Calculated properties

Formula; Space group; System; Functional; Remark; Result; expt.
LaCuSb2; P4/nmm; (100) surface, 4.4 Å film; r2SCAN; -; electron work function 4.24 eV; -
tetragonal stannous oxide; -; 2D sheet, 2 layers thick; vdW-DF-C09; -; energy of cleavage 0.62 J m⁻²; -
La₃Te₂S; I4/mmm; -; r2SCAN; -; mean atomic volume 31.5 Å^3/atom; -
MgCdPbO₄; Imma; -; LDA; -; formation energy -1.73 eV per atom; -
Tl₂AlInSe₄; I-42m; (100) surface, 4.0 Å thick film; HSE06@PBE; -; ionisation energy 6.08 eV; -
AlSb (aluminum antimonide); -; (110) surface, 17.4 Å thick film; PBEsol; -; surface energy σ 0.63 J m⁻²; -
alpha-quartz SiO2; P3121; (0001) surface, 5.5 Å film; PBEsol; -; ionisation energy 8.25 eV; SiO2 (amorphous): ionisation energy = 9.4 eV
A15 Nb3Pt; Pm-3n; Ta substituting for Nb, 1 in 24; PBEsol; doubtful; D(E) averaged from about 0.4 eV below to about 0.4 eV above EF 1.033 states/eV per atom; -
Pb3Sn2S5; C2/m; (010) surface, 8.4 Å film; PBE; -; surface energy σ 0.19 J m⁻²; -
YTeCl; P6₃mc; (11-20) surface, 8.5 Å thick film; PBEsol; -; surface energy σ 0.48 J m⁻²; -
GaAlSb₂; C2; -; HSE06@PBE; -; calculated E_gap 0.88 eV; -
MgZn₂S₂Se; P3m1; (11-20) surface, 7.8 Å thick film; PBEsol; -; "average nearest-neighbor distance ⟨dNN⟩ 2.315 Å; slab thickness d between the centres of the outermost atoms 6.445 Å; shortest interatomic distance 2.245 Å"; -
RuNi; R-3m; (0001) biaxial strain ε = -0.8% (a {111} plane of the underlying cubic structure); PBEsol; -; D(E) averaged from about 0.4 eV below to about 0.4 eV above EF 1.353 states/eV per atom; -
Cd₂AsCl; P3m1; (11-20) surface, 8.8 Å thick film; PBE+D3; -; ionisation energy 5.11 eV; -
GeBiSbTe₄; R3m; -; rev-vdW-DF2; doubtful: it includes the strain energy of another functional's geometry; formation energy -0.14 eV per atom; -
Rh₃Si₂; P-3m1; (0001) surface, 5.0 Å thick film; PBE; -; D(E) averaged from about 0.2 eV below to about 0.2 eV above EF 0.576 states/eV per atom; -
TiMoN; I-4m2; carbon-on-nitrogen substitution (C_N) (next to 2 Mo and 4 Ti), 25% C doping, +0.8% biaxial strain in the (001) plane; PBE; -; "unit-cell parameter a 4.280 Å; cell parameter along the c axis 8.135 Å; average of the 6 shortest interatomic distances from the doping site 2.108 Å; volume change per atom 2.300 %"; -
GaAlO₃; R32; -; r2SCAN; -; "calculated widest gap in the density of states around EF 4.840 eV; calculated occupied-unoccupied gap 4.840 eV"; GaAlO3 (alloy, R-3c): band gap = 6.45 eV (film, XPS energy-loss onset)
LuTaO₄ (lutetium tantalate); P2/c; (001) surface, 7.9 Å thick film; HSE06@PBE; -; electron affinity χ 2.63 eV; -
CaPbTi₂O₅S; Amm2; -; PBE; -; "mass density 4.989 g/cm3; average nearest-neighbor distance ⟨dNN⟩ 2.030 Å; unit-cell parameter a 3.634 Å; cell parameter along the b axis 8.673 Å; cell parameter along the c axis 9.611 Å; Pb–neighbour distance averaged over the 4 closest atoms 2.516 Å"; -
Ni (nickel); -; (001) surface, 7.0 Å thick film; PBEsol; -; magnetic moment 0.69 μB per atom; -
VTaO₄; Cmmm; -; MACE-MPA-0 (machine-learned potential); -; mean atomic volume 11.6 Å^3/atom; -
WGeSi; C2/m; -; PBEsol; -; D(E) averaged from about 0.4 eV below to about 0.4 eV above EF 0.189 states/eV per atom; -
quartz-type beryllium fluoride; P3₁21; neutral vacant fluorine site (Va_F), supercell of 27 atoms, under beryllium-rich conditions; r2SCAN+rVV10; -; formation enthalpy 2.21 eV; -
GaAl₇As₄Sb₄; Cm; tin-on-antimony substitution (Sn_Sb) (site 4 of 4), 12.5% Sn-doped; r2SCAN; -; "unit-cell parameter a 27.66 Å; cell parameter along the b axis 4.146 Å; cell parameter along the c axis 7.296 Å; average of the 4 shortest interatomic distances from the doping site 2.627 Å; volume change per atom -0.011 %"; -
PbSi₄CGe₄; Imm2; antimony-on-germanium substitution (Sb_Ge) (site 1 of 4), 12.5% Sb-doped; r2SCAN; -; "unit-cell parameter a 3.652 Å; cell parameter along the b axis 3.930 Å; cell parameter along the c axis 30.20 Å; average of the 2 shortest interatomic distances from the doping site 2.582 Å; volume change per atom 4.889 %"; -
BaHCl (barium hydride chloride); P4/nmm; (100) surface, 8.7 Å thick film; PBEsol; -; surface energy σ 0.47 J m⁻²; -
MgSnBi₂; R3m; -; SevenNet-l3i5 (machine-learned potential); -; "GH 3.22 GPa; Young's modulus E in the Hill approximation 9.23 GPa; second-order elastic constant C11 27.32 GPa; second-order elastic constant C12 22.03 GPa; second-order elastic constant C13 21.58 GPa; second-order elastic constant C33 28.58 GPa"; -
PdSeS; Pca2₁; (010) surface, 17.1 Å thick film; HSEsol; -; calculated E_gap 0.21 eV; bulk PdSeS (PdS2 type): band gap = 0.65 eV
2H-CuAlO2; P63/mmc; neutral F interstitial, 32-atom cell; PBE+D4; -; "total spin moment per cell 1 μ_B; max. atomic spin moment ms 0.248 μ_B"; -
Ge3C; P3m1; (11-20) surface, 7.2 Å film; vdW-DF-cx; doubtful: it includes the strain energy of another functional's geometry; surface energy σ 0.63 J m⁻²; -
SiGe; P1; -; GFN1-xTB (tight binding); -; "calculated widest gap in the density of states around EF 0.365 eV; calculated occupied-unoccupied gap 0.365 eV"; Si0.5Ge0.5 (alloy, amorphous): optical gap = 1.45 eV (film, hydrogenated a-Si,Ge:H, about 50 at.% Ge, glow discharge, Tauc plot)